Calculated properties

Crystal & Symmetry & Case & Functional & Remark & Result & lab value \\
\hline
Ga2AlN3 & I-4m2 & -2.25% biaxial strain in the (110) plane, other dimensions held & LDA & - & computed Eg (direct) 2.839 eV & Ga2AlN3 (alloy, P63mc): band gap 4.09 eV (film, photoluminescence peak) \\
NaPbH & P21/m & - & MS2 & doubtful: it includes the strain energy of another functional's geometry & enthalpy of formation 0.0 eV/atom & - \\
BaAg2TiF8 & P2/m, No. 10 & biaxially strained by -0.75% in the (100) plane & PBEsol & without LO-TO splitting & top zone-centre optical mode 576 cm^-1 & - \\
Ag2ZnSiS4 & Pc & -1% uniaxial strain along [001] & LDA & - & mean atomic volume 20 Å^3/atom & - \\
Pb6CdS7 & I4/mmm, No. 139 & - & r2SCAN & - & mean atomic volume 26 Å^3/atom & - \\
Mg4SnS4Te & R3m, No. 160 & - & PBEsol & - & hole effective mass (harmonic mean over directions) 0.387 m_0; isotropic shear modulus μ (Hill approximation) 39.04 GPa; VRH Young's modulus 98.06 GPa; C11 112.5 GPa; C12 40.87 GPa & - \\
LaTaN2O & Ima2, No. 46 & - & r2SCAN & - & static dielectric constant ε0 173 & LaTaN2O (alloy, C2/m): static permittivity 200 \\
HfPdCuGa2 & I-4m2, No. 119 & using the HfPdCuSi2 cell parameters & r2SCAN & - & mean nearest-neighbour (NN) spacing 2.441 angstrom; mean bond length between the Ga site and its 5 nearest neighbours 2.362 angstrom & - \\
VAg3Au & Cmcm, No. 63 & - & AM05 & not the ground state; doubtful: it includes the strain energy of another functional's geometry & mixing energy relative to VAu4 and VAg4 in the I4/mmm structure 22.18 meV atom⁻¹ & - \\
Sc3Bi2S & Immm & - & PET-OMAD-S (machine-learned potential) & - & enthalpy of formation -1.1 eV/atom & - \\
CuAl2AsSe2 & I-4m2 & - & LDA & - & elastic-constant Debye temperature TD 317.5 K & - \\
CsRb3Au2HCl & Pm, No. 6 & - & MS2 & doubtful: it includes the strain energy of another functional's geometry & enthalpy of formation -0.6 eV/atom & - \\